cubic strontium magnesium molybdate
functional: PBE
density: 5.139 g/cm³
mean distance to the nearest neighbour: 2.116 Å
lattice constant a: 7.968 Å
mean distance from the Mo site to its 6 nearest neighbours: 1.924 Å

In₄GaN₅ (indium gallium nitride) (R3̄m, rhombohedral)
functional: PBE
density: 8.016 g/cm³
mean distance to the nearest neighbour: 2.301 Å
lattice constant a: 3.272 Å
lattice constant c: 40.16 Å
mean distance from the In site to its 6 nearest neighbours: 2.340 Å

Sn2CSi (Pmm2)
functional: PBEsol
density: 5.764 g/cm³
mean distance to the nearest neighbour: 2.168 Å
lattice constant a: 3.204 Å
lattice constant b: 4.206 Å
lattice constant c: 5.931 Å
mean distance from the C site to its 4 nearest neighbours: 2.093 Å

Hf₃TiB₄ (hafnium titanium boride) (Cmmm, orthorhombic)
functional: PBEsol
density: 9.865 g/cm³
mean distance to the nearest neighbour: 2.330 Å
lattice constant a: 6.674 Å
lattice constant b: 9.445 Å
lattice constant c: 3.346 Å
mean distance from the B site to its 6 nearest neighbours: 2.363 Å

TiCo₆Ge₄Si₂ (P6̄m2, hexagonal)
functional: r2SCAN
density: 7.827 g/cm³
mean distance to the nearest neighbour: 2.379 Å
lattice constant a: 4.944 Å
lattice constant c: 7.497 Å
mean distance from the Ti site to its 20 nearest neighbours: 2.966 Å

Hf₂ZrNbSi₄ (hafnium zirconium niobium silicide) (Pmm2, orthorhombic)
functional: PBEsol
density: 8.031 g/cm³
mean distance to the nearest neighbour: 2.656 Å
lattice constant a: 3.766 Å
lattice constant b: 7.500 Å
lattice constant c: 4.783 Å
mean distance from the Nb site to its 12 nearest neighbours: 2.910 Å

Si₂CrMo₂N₅ (R3m, rhombohedral)
functional: PBEsol
remark: not the ground state
density: 7.038 g/cm³
mean distance to the nearest neighbour: 1.966 Å
lattice constant a: 2.769 Å
lattice constant c: 39.46 Å
mean distance from the Cr site to its 6 nearest neighbours: 2.111 Å

half-Heusler HfPtSn
functional: LDA
density: 13.27 g/cm³
mean distance to the nearest neighbour: 2.714 Å
lattice constant a: 6.269 Å
mean distance from the Pt site to its 8 nearest neighbours: 2.714 Å
experiment: a = 6.31 Å (diffraction)

In₂BP₂As (P3̄m1, trigonal)
functional: LDA
density: 6.131 g/cm³
mean distance to the nearest neighbour: 2.591 Å
lattice constant a: 3.108 Å
lattice constant c: 12.22 Å
mean distance from the B site to its 6 nearest neighbours: 2.124 Å

SrSn₆N₈ (strontium tin nitride) (Imm2, orthorhombic)
functional: r2SCAN
density: 5.419 g/cm³
mean distance to the nearest neighbour: 2.067 Å
lattice constant a: 9.163 Å
lattice constant b: 10.80 Å
lattice constant c: 5.645 Å
mean distance from the Sn site to its first shell of neighbours: 2.050 Å

zirconium(IV) sulfide (ZrS₂) (P3̄m1, trigonal)
functional: PBE+D3(BJ)
density: 3.942 g/cm³
mean distance to the nearest neighbour: 2.557 Å
lattice constant a: 3.635 Å
lattice constant c: 5.720 Å
mean distance from the S site to its 3 nearest neighbours: 2.557 Å
experiment: density 3.78 g/cm³, a = 3.65, c = 5.82 Å

Sb₄S₃Te₃ (P2/m, monoclinic)
functional: PBE+D3(BJ)
density: 5.825 g/cm³
mean distance to the nearest neighbour: 2.768 Å
lattice constant a: 6.875 Å
lattice constant b: 4.080 Å
lattice constant c: 9.948 Å
β of the conventional cell: 99.33 °

Pb₄Si₃C (P3m1, trigonal)
functional: PBE
density: 6.857 g/cm³
mean distance to the nearest neighbour: 2.480 Å
lattice constant a: 4.271 Å
lattice constant c: 14.18 Å
mean distance from the Pb site to its first shell of neighbours: 2.677 Å

Sc₂CS (R3m, rhombohedral)
functional: PBEsol
density: 2.864 g/cm³
mean distance to the nearest neighbour: 2.201 Å
lattice constant a: 3.702 Å
lattice constant c: 19.64 Å
mean distance from the Sc site to its first shell of neighbours: 2.182 Å

InGaPSb (P3m1, trigonal)
functional: PBEsol
density: 5.204 g/cm³
mean distance to the nearest neighbour: 2.548 Å
lattice constant a: 4.195 Å
lattice constant c: 7.061 Å
mean distance from the P site to its 4 nearest neighbours: 2.510 Å

InSbS₂ (R3̄m, rhombohedral)
functional: PBEsol
density: 5.281 g/cm³
mean distance to the nearest neighbour: 2.827 Å
lattice constant a: 3.988 Å
lattice constant c: 20.59 Å
mean distance from the In site to its 6 nearest neighbours: 2.969 Å

Pb2SnZr3O9 (P-3m1)
functional: r2SCAN
density: 7.263 g/cm³
mean distance to the nearest neighbour: 2.189 Å
lattice constant a: 5.889 Å
lattice constant c: 7.237 Å
mean distance from the Zr site to its 6 nearest neighbours: 2.089 Å

sodium peroxide (NaO) (P4₂/mmc, tetragonal)
functional: PBEsol
density: 1.987 g/cm³
mean distance to the nearest neighbour: 2.128 Å
lattice constant a: 4.031 Å
lattice constant c: 4.011 Å
mean distance from the Na site to its 4 nearest neighbours: 2.251 Å
experiment: NaO (hexagonal, P-62m): density 2.6 g/cm³

Sn₂Ge₇Pb₃ (P3m1, trigonal)
functional: PBE
density: 6.200 g/cm³
mean distance to the nearest neighbour: 2.654 Å
lattice constant a: 4.386 Å
lattice constant c: 21.98 Å
mean distance from the Pb site to its 4 nearest neighbours: 2.823 Å

Sn₄Se₃Te (P4mm, tetragonal)
functional: rev-vdW-DF2
density: 6.048 g/cm³
mean distance to the nearest neighbour: 2.931 Å
lattice constant a: 4.331 Å
lattice constant c: 12.28 Å
mean distance from the Sn site to its 6 nearest neighbours: 3.068 Å

sodium lanthanum sulfide (NaLaS₂) (I4₁/amd, tetragonal)
functional: PBEsol
density: 3.789 g/cm³
mean distance to the nearest neighbour: 2.854 Å
lattice constant a: 5.731 Å
lattice constant c: 12.06 Å
mean distance from the La site to its 6 nearest neighbours: 2.863 Å

Ca2Au3Sb3O8 (R32)
functional: PBE
density: 7.894 g/cm³
mean distance to the nearest neighbour: 2.233 Å
lattice constant a: 8.791 Å
lattice constant c: 10.98 Å
mean distance from the Ca site to its 8 nearest neighbours: 2.720 Å

NaAgB₂Te₄ (I422, tetragonal)
functional: PBEsol
density: 6.144 g/cm³
mean distance to the nearest neighbour: 2.466 Å
lattice constant a: 7.704 Å
lattice constant c: 6.037 Å
mean distance from the Te site to its 2 nearest neighbours: 2.282 Å

K₂TaBiO₆ (potassium tantalum bismuth oxide) (Amm2, orthorhombic)
functional: r2SCAN
density: 6.824 g/cm³
mean distance to the nearest neighbour: 2.155 Å
lattice constant a: 8.156 Å
lattice constant b: 5.797 Å
lattice constant c: 5.807 Å
mean distance from the Bi site to its 6 nearest neighbours: 2.074 Å

Li₂AgF₆ (lithium silver fluoride) (P4̄2₁m, tetragonal)
functional: PBEsol
density: 3.670 g/cm³
mean distance to the nearest neighbour: 1.922 Å
lattice constant a: 4.880 Å
lattice constant c: 8.959 Å

ZnNiB (Pmn21)
functional: PBE
density: 6.860 g/cm³
mean distance to the nearest neighbour: 2.085 Å
lattice constant a: 3.426 Å
lattice constant b: 4.858 Å
lattice constant c: 3.924 Å
mean distance from the Zn site to its 3 nearest neighbours: 2.252 Å

Na₂AuInP₂ (sodium gold indium phosphide) (P4̄m2, tetragonal)
functional: PBE
density: 5.367 g/cm³
mean distance to the nearest neighbour: 2.792 Å
lattice constant a: 4.253 Å
lattice constant c: 7.180 Å
mean distance from the Au site to its 12 nearest neighbours: 3.011 Å

Ga₂AlN₃ (gallium aluminum nitride) (I4̄m2, tetragonal)
functional: PBEsol
density: 5.215 g/cm³
mean distance to the nearest neighbour: 1.921 Å
lattice constant a: 3.155 Å
lattice constant c: 13.34 Å
mean distance from the N site to its 4 nearest neighbours: 1.930 Å

RuMo4 (I4/mmm)
functional: PBE
density: 10.28 g/cm³
mean distance to the nearest neighbour: 2.706 Å
lattice constant a: 2.706 Å
lattice constant c: 21.38 Å
mean distance from the Ru site to its 12 nearest neighbours: 2.715 Å

Sn₂BiTaO₆ (tin bismuth tantalum oxide) (Pmm2, orthorhombic)
functional: rev-vdW-DF2
density: 7.248 g/cm³
mean distance to the nearest neighbour: 2.071 Å
lattice constant a: 3.887 Å
lattice constant b: 7.977 Å
lattice constant c: 5.344 Å
mean distance from the Sn site to its 6 nearest neighbours: 2.549 Å

In₃PAsSb (Imm2, orthorhombic)
functional: PBEsol
density: 5.409 g/cm³
mean distance to the nearest neighbour: 2.640 Å
lattice constant a: 4.363 Å
lattice constant b: 4.364 Å
lattice constant c: 18.45 Å
mean distance from the In site to its 4 nearest neighbours: 2.671 Å

ZnAuInO4 (R3m)
functional: PBEsol
density: 8.084 g/cm³
mean distance to the nearest neighbour: 2.076 Å
lattice constant a: 3.526 Å
lattice constant c: 25.25 Å
mean distance from the In site to its 5 nearest neighbours: 2.097 Å